Computed values

C15 HfV2 / PBEsol / lattice constant a: 7.217 Å / theoretical density: 9.907 g/cm3 / average nearest-neighbor distance: 2.699 Å / d_min(V–first shell): 2.552 Å / distance from vanadium to the furthest atom in its first coordination sphere: 2.552 Å; vs experiment: a = 7.4 Å (C15 Laves, 298 K), density 9.3 g/cm³ (Laves C15)
monoclinic HgSiO3 [#12] / PBEsol / mh* (harmonic average over directions): 1.357 m0
GeBiSbTe4 [R3m] / LDA (remark: doubtful) / DOS within ~0.2 eV of EF: 0.232 states/eV per atom
tetragonal SrCaFe2O6 [#123] / SevenNet-l3i5 (machine-learned potential) / atomic volume: 11.6 Å³ per atom
Y2TaNbO8 [C2] / HSE06@PBE / calculated minimum vertical band gap: 5.861 eV
orthorhombic Mg5ZnO6 [#65], at a pressure of 5 GPa / WC / calculated minimum vertical band gap: 4.130 eV
trigonal ordered Ge0.25Si0.75 [#156], +2.4% biaxial strain in (0001), no Poisson relaxation / PET-OMat-S (machine-learned potential) (remark: without LO-TO splitting) / top zone-centre optical mode: 455 cm⁻¹; vs experiment: Ge0.25Si0.75 (diamond-type random alloy, Fd-3m): highest zone-centre phonon 502 cm⁻¹ (film, 300 K, Raman scattering)
Pt2Ni2SiGe3 [Pm], -3% biaxial strain in the (001) plane / PBEsol / DOS within ~0.2 eV of EF: 0.374 states/eV per atom / elastic strain energy: 20.91 meV/atom / mean in-plane stress σ∥ (positive = tensile): -7.823 GPa
cubic Cs3HoBr6 [#225] / r²SCAN / maximum atom-resolved spin moment: 3.860 Bohr magnetons
CaCl2-type calcium dibromide, -1.2% isotropic strain within the (100) plane / MACE-MPA-0 (machine-learned potential) / atomic volume: 34.3 Å³ per atom; vs experiment: unstrained CaBr2 (Pnnm): volume 32.74 Å³/atom (diffraction)
Ruddlesden-Popper Ba2ZrO4 / WC / atomic volume: 16.7 Å³ per atom; vs experiment: volume 17.16 Å³/atom (diffraction)
orthorhombic ordered Ta0.5Nb0.5O2 [#65] / r²SCAN / DOS within ~0.2 eV of EF: 0.449 states/eV per atom